DFT results

MoPt2 in Immm, (010) surface, 5.9 Å film / DFT (PBEsol) / density of states within about 0.2 eV of the Fermi level 1.358 states/eV per atom
trigonal Mg₃CdZn₂O₆ in P3m1, No. 156, neutral antisite Cd on the Zn sublattice (Cd_Zn) (site 1 of 2), supercell size: 36 atoms, reference: pure elements / WC (remark: doubtful: it includes the strain energy of another functional's geometry) / formation energy 1.02 eV
tetragonal CoIr in P4/mmm, No. 123 / DFT (PBEsol) / longitudinal speed of sound in a polycrystal 5.775 km/s / transverse speed of sound in a polycrystal 3.317 km/s / elastic Debye temperature 477.1 K
2H-silicon carbide in P6₃mc, No. 186, (101̄0) slab, film thickness: 5.4 Å, termination: H / r2SCAN meta-GGA / surface energy relative to the bulk and H2 molecules 0.010 J/m²
CdSn3O4 in Amm2 / SevenNet-0 (machine-learned potential) (remark: doubtful: it includes the strain energy of another functional's geometry) / formation energy -1.21 eV/atom
rhombohedral SrCu₂Ga in R3̄m, No. 166 / PBE+D3(BJ) / calculated band gap 0.00 eV
orthorhombic FeNiB₂ in Pmn2₁, No. 31, (010) slab, film 15.2 angstroms in thickness / SevenNet-l3i5 (machine-learned potential) / surface energy 1.90 J/m2
orthorhombic SrZn₄Cu in Cmmm, No. 65 / PET-OMAD-S (machine-learned potential) / formation energy -0.20 eV/atom
tetragonal ScBS₃ in I4̄m2, No. 119, (100) slab, film 6.8 angstroms in thickness / DFT (PBEsol) / surface energy 0.48 J/m2
orthorhombic GeSnO₄ in Cmmm, No. 65 / HSE06@PBE / calculated band gap 2.76 eV
Al4PSb3 in I-42m / DFT (PBEsol) / calculated band gap 0.98 eV
bcc tungsten, (111) slab, film 3.6 angstroms in thickness / MACE-MPA-0 (machine-learned potential) / surface energy 3.75 J/m2 [experimental value: W (Im-3m): mean surface energy = 2.8 J/m² (solid-vapor surface)]
orthorhombic Hg₂ZnTe₃ in Imm2, No. 44, Bi replacing Te (Bi_Te) (next to 2 Hg and 2 Zn), doped with 6.67% bismuth / DFT (PBE) / lattice constant a 4.603 Å / lattice constant b 13.79 Å / lattice constant c 6.501 Å / mean distance from the doped site to its 4 nearest neighbours 2.797 Å / change in volume per atom 0.405 %
trigonal In₂AsSb in P3m1, No. 156 / HSEsol / calculated band gap 0.00 eV [experimental value: InAs0.50Sb0.50 (alloy, zinc blende, F-43m): band gap = 0.11 eV (film, 5 K, magneto-infrared transmission)]
zincblende gallium antimonide in F4̄3m, No. 216, (110) slab, film 6.6 angstroms in thickness / DFT (PBE) / mean distance to the nearest neighbour 2.684 Å / distance between the film's outermost nuclei 4.903 Å / shortest distance between two atoms 2.671 Å
orthorhombic silver copper sulfide (AgCuS) in Cmcm, No. 63, (010) slab, film 13.7 angstroms in thickness / PBE+D3(BJ) / calculated band gap 0.54 eV [experimental value: bulk AgCuS (room-temperature orthorhombic (beta), Cmc21): band gap = 0.9 eV (optical diffuse reflectance)]
orthorhombic Mg₂CdSe₂S in Cmc2₁, No. 36 / WC (remark: doubtful: it includes the strain energy of another functional's geometry) / formation energy -1.06 eV/atom
rhombohedral GST124 (GeSb₂Te₄) in R3m, No. 160, neutral vacant Sb site (Va_Sb) (site 2 of 2), supercell size: 28 atoms, reference: pure elements / DFT (PBE) (remark: doubtful: it includes the strain energy of another functional's geometry) / formation energy 0.69 eV
tetragonal cadmium (Cd) in I4/mmm, No. 139, (001) slab, film 10.1 angstroms in thickness / r2SCAN meta-GGA / surface energy 0.89 J/m2 [experimental value: Cd (phase not stated): mean surface energy = 0.67 J/m² (573 K)]
tetragonal EuPd₂Si₂ in I4/mmm, No. 139 / PW91 / magnetic moment 1.42 μB/atom
tetragonal Ta₂Si₃C₅ in I4̄m2, No. 119, N replacing C (N_C) (site 2 of 3), doped with 20% nitrogen / r2SCAN meta-GGA / density of states within about 0.4 eV of the Fermi level 0.451 states/eV per atom
orthorhombic tantalum(V) nitride (Ta₃N₅) in Cmcm, No. 63, (001) slab, film 15.5 angstroms in thickness / PBE0@PBE / calculated band gap 3.04 eV
rhombohedral TiSi₄C₅ in R3m, No. 160, N replacing C (N_C) (site 4 of 5), doped with 20% nitrogen / DFT-LDA (remark: doubtful) / net spin moment of the cell 0.218 μB / largest spin moment on one atom 0.086 μB
orthorhombic mercuric sulfate (HgSO₄) in Pmn2₁, No. 31, (100) slab, film 6.6 angstroms in thickness / SevenNet-l3i5 (machine-learned potential) / surface energy 0.20 J/m2
orthorhombic ScNbSi₂ in Pmn2₁, No. 31, (100) slab, film 7.4 angstroms in thickness / WC (remark: doubtful: it includes the strain energy of another functional's geometry) / surface energy 1.99 J/m2
orthorhombic tricobalt boride (Co₃B) in Pnma, No. 62, (100) slab, film 7.6 angstroms in thickness / optB86b-vdW / magnetic moment 0.87 μB/atom
L12 Co₃Al / DFT (PBEsol) / magnetic moment 0.97 μB/atom
TiMoN in I41md, (110) surface, 7.4 Å film / DFT-LDA (remark: doubtful: it includes the strain energy of another functional's geometry) / surface energy 3.15 J/m2
trigonal TiZrS₃Se in P3m1, No. 156, In replacing Zr (In_Zr), 1/4 substitution / rev-vdW-DF2 (remark: doubtful) / substitution energy 4.43 eV
epsilon-tantalum nitride in P6̄2m, No. 189, B replacing N (B_N), 1/18 substitution / DFT (PBEsol) / lattice constant a 5.211 Å / lattice constant c 2.901 Å / mean distance from the doped site to its 5 nearest neighbours 2.160 Å / change in volume per atom 0.808 %
beta-copper(I) chloride, (112̄0) slab, film 5.6 angstroms in thickness / PET-OMat-S (machine-learned potential) / surface energy -0.04 J/m2
hexagonal Na₃LiS₄ in P6̄m2, No. 187 / DFT (PBEsol) (remark: without LO-TO splitting) / highest zone-center phonon 467 cm-1